DFT results

Q: What does evGW0@r²SCAN give for MgHg2Zn3S6 (P3m1)?
A: The calculated lowest direct bandgap is 1.939 eV.

Q: What does PET-MAD-S 1.6 (machine-learned potential) give for Li4OBr2 (I4/mmm, tetragonal) (uniaxial [110] strain of +1.5%)?
A: The atomic volume is 15.2 Å³ per atom.

Task: estimate the PBEsol result for InBiOTe (Cmme) (at 1.5 GPa) (remark: without LO-TO splitting).
Answer: maximum zone-center phonon frequency (no LO-TO splitting) 382 cm-1

Q: What does PET-OMAD-S (machine-learned potential) give for CaAuZn3 (I4mm)?
A: The polycrystalline shear modulus in the Voigt-Reuss-Hill approximation is 17.16 GPa, the aggregate Young's modulus Y (VRH) is 47.49 GPa, the elastic tensor component C11 is 73.05 GPa, the elastic tensor component C12 is 58.00 GPa, the elastic tensor component C13 is 66.36 GPa and the elastic tensor component C33 is 107.7 GPa.

Q: What does r2SCAN give for rhombohedral LaFeO3 (uniaxial [0001] strain of -3%)?
A: The average transverse strain is 0.652 %.

Q: What does PBEsol give for Co2GaAl (P4/mmm, tetragonal)?
A: The ab-plane electron-phonon resistivity at 300 K is 5.126 μΩ cm, the phonon-limited electrical resistivity ρc at 300 K is 6.670 μΩ cm, the λe-ph is 0.087 and the 300 K electron mean free path is 40.23 nm.

Task: estimate the vdW-DF-cx result for Au2Cu3In (P-6m2, hexagonal) (remark: doubtful: it includes the strain energy of another functional's geometry).
Answer: formation energy from the elements 0.12 eV atom⁻¹

Task: estimate the PBEsol result for Ni2GeO4 (Fd-3m, cubic) ((001) in-plane biaxial strain of -1%).
Answer: atomic volume 9.8 Å³ per atom

Task: estimate the HSE06+D3(BJ) result for V2Se (P4/nmm).
Answer: atomic volume 14.2 Å³ per atom

Task: estimate the r2SCAN result for BaFeZnF6 (P312, trigonal).
Answer: atomic volume 15.8 Å³ per atom

Q: What does HSE06 give for Hg3MgS4 (P-43m, cubic)?
A: The calculated lowest direct bandgap is 1.358 eV.

Q: What does SCAN give for NbNi2 (Fd-3m, cubic)?
A: The atomic volume is 12.6 Å³ per atom.

Task: estimate the r2SCAN result for GaAl5PAs5 (P3m1) (-1.2% biaxial strain in the (0001) plane).
Answer: lowest optical phonon frequency at Γ (imaginary shown as negative) 44.65 cm-1, mean electronic dielectric constant ε∞ 8.436 and n∞ (orientational average) 2.905

Q: What does PBEsol give for Sr2TiAlO6 (Fm-3m, cubic)?
A: The D(E) averaged from about 0.2 eV below to about 0.2 eV above EF is 0.433 states/eV per atom, the polycrystalline shear modulus in the Voigt-Reuss-Hill approximation is 104.7 GPa, the aggregate Young's modulus Y (VRH) is 261.3 GPa, the elastic tensor component C11 is 308.2 GPa, the elastic tensor component C12 is 105.5 GPa and the elastic tensor component C44 is 107.0 GPa.

Task: estimate the r2SCAN result for Al2B3P4As (R3m).
Answer: formation energy from the elements -0.28 eV atom⁻¹

Q: What does HSE06+D3(BJ) give for Nb2Te (P4/nmm, tetragonal)?
A: The D(E) averaged from about 0.2 eV below to about 0.2 eV above EF is 0.501 states/eV per atom.

Q: What does PBEsol give for Pb4SSe2Te (P4/mmm) (-1% biaxial strain in the (001) plane)?
A: The strain energy is 2.602 meV/atom and the mean in-plane normal stress in the tension-positive convention is -1.514 GPa.

Q: What does r²SCAN+SOC give for Ti (Fddd, orthorhombic)?
A: The atomic volume is 17.2 Å³ per atom.
In experiments on Ti (P63/mmc), the volume is 17.66 Å³/atom (diffraction).

Task: estimate the r²SCAN0 result for Ga2Al3As5 (R3m, rhombohedral) (keeping the Ga2Al3P5 lattice).
Answer: calculated lowest direct bandgap 3.550 eV

Task: estimate the HSE06 result for AuIn5 (P4/mmm).
Answer: formation energy from the elements -0.05 eV atom⁻¹

Task: estimate the HISS+SOC result for K2GaAlO4 (P2/m).
Answer: calculated lowest direct bandgap 7.019 eV, hole effective mass mh* harmonically averaged over directions 1.291 m_e, polycrystalline shear modulus in the Voigt-Reuss-Hill approximation 80.23 GPa, aggregate Young's modulus Y (VRH) 202.2 GPa, polycrystalline Poisson's ratio ν (Hill average) 0.260 and longitudinal sound velocity vl (polycrystalline) 7.548 km s⁻¹

Q: What does AM05+U give for Mn2As3P5 (P1, triclinic)?
A: The calculated lowest direct bandgap is 0.876 eV.

Q: What does DD-RSH-CAM give for TeSeO6 (R-3, rhombohedral)?
A: The calculated lowest direct bandgap is 3.617 eV.

Q: What does r2SCAN give for Hf3Ge3N8 (R-3m, rhombohedral)?
A: The ρ_calc is 8.800 g cm⁻³, the mean nearest-neighbor separation is 2.036 Å, the lattice parameter along the a axis is 6.073 Å, the c-axis lattice parameter is 15.34 Å, the average distance from Ge to its 4 nearest neighbors is 2.045 Å and the average distance from Hf to its 4 nearest neighbors is 2.089 Å.

Task: estimate the HSE06 result for black orthorhombic CsPbI3 ((001) in-plane biaxial strain of +1%) (remark: without LO-TO splitting).
Answer: maximum zone-center phonon frequency (no LO-TO splitting) 114 cm-1

Q: What does SCAN+rVV10 give for BaPt4Cd (F-43m)?
A: The atomic volume is 18.8 Å³ per atom.

Task: estimate the GLLB-SC result for CaAgRhH6 (F-43m, cubic) (+1.5% strain along [001], no Poisson relaxation).
Answer: calculated lowest direct bandgap 5.046 eV

Q: What does PBEsol give for MnVCo6Ga4 (C2/m)?
A: The D(E) averaged from about 0.4 eV below to about 0.4 eV above EF is 0.643 states/eV per atom, the spin polarisation near the Fermi level is 30.58 % and the maximum atom-resolved spin moment is 2.892 μ_B.

Task: estimate the r²SCAN+SOC result for TiIrGa5 (P4/mmm, tetragonal).
Answer: calculated electronic band gap 0.00 eV

Task: estimate the PBEsol result for V3IrRh2 (C2/m).
Answer: formation energy from the elements -0.42 eV atom⁻¹

Q: What does r2SCAN give for IrSnTe4 (C2/m, monoclinic) (uniaxial [001] strain of +4.5%)?
A: The lowest optical phonon frequency at Γ (imaginary shown as negative) is 59.20 cm-1.

Task: estimate the PET-OMAD-S (machine-learned potential) result for SrCu2Al3 (P6/mmm).
Answer: lowest optical phonon frequency at Γ (imaginary shown as negative) 108.1 cm-1